First-principles data

Calculations on BaCaCdP2 (space group No. 36) with HSE06 hybrid DFT yield an energy of formation of -0.97 eV/atom.
With r2SCAN meta-GGA, we obtain for ThMgCo4 (space group No. 186) an energy of formation of 0.00 eV/atom.
Calculations on cesium dichloroiodate (space group No. 123) with r2SCAN+rVV10 yield an energy of formation of -1.31 eV/atom. In experiments on CsICl2 (R-3m), the formation enthalpy is -511 kJ/mol (powder, reaction calorimetry with aqueous silver nitrate).
With r2SCAN+rVV10, we obtain for ordered Rb0.5Na1.5PtC2 (space group No. 11) an energy of formation of -0.09 eV/atom.
With r2SCAN+U, we obtain for triiron tetraoxide (space group No. 12) an energy of formation of -1.63 eV/atom. Experimentally, Fe3O4 (magnetite, Fd-3m) has a formation enthalpy of -1118 kJ/mol (298 K).
With r2SCAN meta-GGA, we obtain for Th6Mn23 (space group No. 225) an energy of formation of -0.04 eV/atom.
Calculations on LiThTl (space group No. 194) with DFT (PBE) yield an energy of formation of -0.14 eV/atom.
Calculations on ZrTi2Sn (space group No. 131) (NSP calculation) with r2SCAN meta-GGA yield an energy of formation of -0.29 eV/atom.
With r2SCAN meta-GGA, we obtain for NaPtBi (space group No. 198) an energy of formation of -0.27 eV/atom.
Calculations on ReGeAs (space group No. 11) with r2SCAN meta-GGA yield an energy of formation of -0.05 eV/atom.
Calculations on MgFe(CN)4 (space group No. 65) with r2SCAN meta-GGA yield an energy of formation of 0.06 eV/atom.
With r2SCAN meta-GGA, we obtain for Sr2ZnTl (space group No. 225) an energy of formation of -0.34 eV/atom.